Computed values

| compound | symmetry | system | expt. | method | remark | result |
|---|---|---|---|---|---|---|
| monoclinic Ag₂HgGeS₃Te | #8 | (001) biaxial strain, ε = -1.5% | - | evGW0@r2SCAN | - | computed smallest direct gap 0.837 eV |
| NaHg2GaS4 | I-42m | - | - | DFT (PBEsol) | - | computed smallest direct gap 0.751 eV |
| tetragonal SrSeO₄ | #88 | (001) biaxial strain, ε = -2.25% | - | hybrid DFT (HSE06) | - | computed smallest direct gap 6.033 eV |
| wurtzite ZnTe | - | uniaxial strain ∥ [0001]: +4.5% | ZnTe (P63mc): band gap = 2.3 eV (nanostructure, micro-photoluminescence of single nanowires at room temperature) | hybrid DFT (HSE06) | - | computed smallest direct gap 1.913 eV |
| trigonal SnB₂O₃Cl₂ | #157 | - | - | RS-DDH+SOC | - | computed smallest direct gap 4.988 eV |
| alpha-Bi₂O₃ | - | (001) biaxial strain, ε = +1.6% | unstrained Bi2O3 (β, tetragonal, P-421c): band gap = 2.58 eV | B3LYP | - | computed smallest direct gap 4.039 eV |
| tetragonal BaTiN₂ | #122 | pressure: 5 GPa | - | DD-r2SCANH | - | computed smallest direct gap 3.088 eV |
| monoclinic BiSb₃Se₆ | #6 | - | - | r2SCAN+D3(BJ)+SOC | doubtful: the gap is so narrow that the bands may be crossed or inverted | computed smallest direct gap 0.036 eV |
| tetragonal Al₃P₂As | #119 | - | - | DFT (PBEsol) | - | computed smallest direct gap 1.744 eV |
| trigonal Mg₃ZnO₄ | #156 | ε = +2% along [0001], all other strain components zero | - | WC | - | computed smallest direct gap 1.993 eV |
| monoclinic PNO | #9 | (001) biaxial strain, ε = +1% | - | hybrid DFT (HSE06) | - | computed smallest direct gap 7.125 eV; energy relative to the unstrained cell 0.467 meV/atom; mean in-plane stress, positive in tension 0.865 GPa |
| Ba2YAuO6 | Fm-3m | - | - | HISS | - | computed smallest direct gap 4.256 eV |